Calculated properties

compound, symmetry, lab value, method, cell parameter a [Å], cell length c [Å], crystal density [g/cm3], mean nearest-neighbour distance [Å]
wurtzite GaP, P63mc, "GaP (P63mc): a = 3.842, c = 6.335 Å (nanostructure, synchrotron X-ray diffraction); GaP (zincblende, F-43m): density 4.13 g/cm³ (300 K)", PBE, 3.880, 6.393, 4.012, 2.381